First-principles data

When BiPSe3 (P2_1/m, No. 11) is calculated with GW (G0W0 from r²SCAN), the calculated bandgap energy is 0.59 eV.
When W2VSnS8 (Imm2, No. 44) ((010) biaxial strain, ε = -0.75%) is calculated with PBEsol+DMFT, the calculated bandgap energy is 0.00 eV.
We ran LDA on NiAs-type AlAs (P63/mmc) (+2% biaxial strain in the (0001) plane) and found that its cell volume per atom is 18.2 Å³/atom. Measurements on unstrained AlAs (F-43m) find a volume of 22.67 Å³/atom (diffraction).
We ran PBEsol on Cs2HgF6 (Fm-3m) and found that its R at 589 nm is 7.229 %, its real refractive index (589 nm) is 1.730, its imaginary part of the refractive index at 589 nm is 0.076, its real refractive index (193 nm) is 1.727 and its imaginary part of the refractive index at 193 nm is 0.170.
We ran PBEsol on TaV2C2 (R-3m, No. 166) and found that its cell volume per atom is 10.9 Å³/atom.
When NaIn4I5 (R-3m) (+3.6% biaxial strain in the (0001) plane, other dimensions held) is calculated with HSE06, the calculated bandgap energy is 2.31 eV.
We ran HSE06 on Sr3Ga3Ge2TaO14 (P321) and found that its cell parameter a is 8.417 Å, its unit cell dimension c is 5.119 Å, its crystallographic density D_x is 5.405 g/cm³, its average nearest-neighbor distance ⟨d_NN⟩ is 1.891 Å, its shortest Ge nearest-neighbour distance is 1.711 Å and its largest Ge–ligand distance in the first coordination shell is 1.765 Å.
We ran MACE-MPA-0 (machine-learned potential) on Ni2Ge (P4/nmm, No. 129) ((001) biaxial strain, ε = -2%) and found that its cell volume per atom is 12.2 Å³/atom.
When WAs2 (C2/m, No. 12) ((100) biaxial strain, ε = -1.2%) is calculated with LDA, the cell volume per atom is 16.1 Å³/atom.
When URuGa5 (P4/mmm, No. 123) (+2.4% [001] uniaxial strain, lateral dimensions fixed) is calculated with PBEsol, the magnetic moment is 0.00 μB/atom.
We ran HSE06 on BaEr2PdO5 (Immm) and found that its magnetic moment is 0.81 μB/atom.
We ran r²SCAN+rVV10 on HfVSe2Te2 (P3m1, No. 156) (at a pressure of 1.5 GPa) and found that its cell volume per atom is 24.8 Å³/atom.
We ran HSE12s on γ-MnS (P63mc) (at 1.5 GPa) (remark: not the ground state) and found that its maximum atom-resolved spin moment is 4.566 μ_B. Experimentally, MnS (wurtzite, P63mc) at ambient pressure has an ordered moment of 5 μB (for Mn).
When SrGeS2O8 (R-3m, No. 166) is calculated with PBEsol, the calculated minimum direct band gap is 4.013 eV.
When Ni5Ge (Cmme, No. 67) (ferromagnetic order) is calculated with r2SCAN, the cell parameter a is 4.993 Å, the b-axis length is 6.924 Å, the unit cell dimension c is 7.550 Å, the crystallographic density D_x is 9.316 g/cm³ and the average nearest-neighbor distance ⟨d_NN⟩ is 2.470 Å.
We ran PET-OMAD-S (machine-learned potential) on CaGeTe2 (Fd-3m) and found that its transverse sound velocity v_t of the polycrystalline aggregate is 2.292 km s⁻¹ and its Debye temperature derived from elastic moduli is 246.4 K.